First-principles data

We ran PET-OMAD-S (machine-learned potential) on monoclinic WMo₃N₄ (C2/m) (remark: without LO-TO splitting) and found that its maximum zone-center phonon frequency (no LO-TO splitting) is 630 cm-1.
We ran PBEsol+D3 on rhombohedral CdZnSe₂ (R3m) (remark: without LO-TO splitting) and found that its maximum zone-center phonon frequency (no LO-TO splitting) is 232 cm-1.
When cubic HfPb (Pm3̄m) is calculated with DFT-PBEsol (remark: without LO-TO splitting), the maximum zone-center phonon frequency (no LO-TO splitting) is 118 cm-1.
When rhombohedral Ag₃CuCl₄ (R3̄m) is calculated with PET-OMAD-S (machine-learned potential) (remark: without LO-TO splitting), the maximum zone-center phonon frequency (no LO-TO splitting) is 215 cm-1.
We ran PET-OMat-S+D3(BJ) (machine-learned potential) on trigonal MgZnO₂ (P3m1) (ε_biax = +2.4% in the (0001) plane) (remark: without LO-TO splitting) and found that its maximum zone-center phonon frequency (no LO-TO splitting) is 516 cm-1.
We ran PET-OMat-S (machine-learned potential) on L10 NiFe (P4/mmm) (at 6 GPa) (remark: without LO-TO splitting) and found that its maximum zone-center phonon frequency (no LO-TO splitting) is 315 cm-1.
We ran DFT-PBEsol on tetragonal NaGa₄ (I4/mmm) (ε_biax = -1.2% in the (001) plane) (remark: without LO-TO splitting) and found that its maximum zone-center phonon frequency (no LO-TO splitting) is 253 cm-1.
We ran SevenNet-l3i5 (machine-learned potential) on TiMoN (P3m1) (remark: without LO-TO splitting) and found that its maximum zone-center phonon frequency (no LO-TO splitting) is 542 cm-1.
We ran SevenNet-l3i5 (machine-learned potential) on tetragonal IrCu₇ (P4/mmm) (remark: without LO-TO splitting) and found that its maximum zone-center phonon frequency (no LO-TO splitting) is 241 cm-1.
We ran MACE-MPA-0 (machine-learned potential) on rhombohedral La₄Y₂O₉ (R3) (ε_biax = -1% in the (0001) plane) (remark: without LO-TO splitting) and found that its maximum zone-center phonon frequency (no LO-TO splitting) is 517 cm-1.
When cubic ZrNi₃ (Pm3̄m) is calculated with DFT (LDA) (remark: without LO-TO splitting), the maximum zone-center phonon frequency (no LO-TO splitting) is 261 cm-1.
We ran DFT-PBE on trigonal CdZnO₂ (P3m1) (ε_biax = +1% in the (0001) plane) (remark: without LO-TO splitting) and found that its maximum zone-center phonon frequency (no LO-TO splitting) is 499 cm-1.
When monoclinic IrCo₂PtSi₄ (Pm) is calculated with MACE-MPA-0 (machine-learned potential) (remark: without LO-TO splitting), the maximum zone-center phonon frequency (no LO-TO splitting) is 400 cm-1.
We ran DFT-r2SCAN on rhombohedral GaMgInO₄ (R3m) (remark: without LO-TO splitting) and found that its maximum zone-center phonon frequency (no LO-TO splitting) is 669 cm-1.
When HfTiO4 (Pc) (-1.6% biaxial strain in the (001) plane) is calculated with DFT-PBEsol (remark: without LO-TO splitting), the maximum zone-center phonon frequency (no LO-TO splitting) is 790 cm-1.
When HfSiO4 (Cmmm) (+1.5% uniaxial strain along [001], other dimensions held) is calculated with PET-OMat-S (machine-learned potential) (remark: without LO-TO splitting), the maximum zone-center phonon frequency (no LO-TO splitting) is 817 cm-1. Experiment gives unstrained HfSiO4 (I41/amd) a highest zone-centre phonon of 1018 cm⁻¹ (Raman spectroscopy).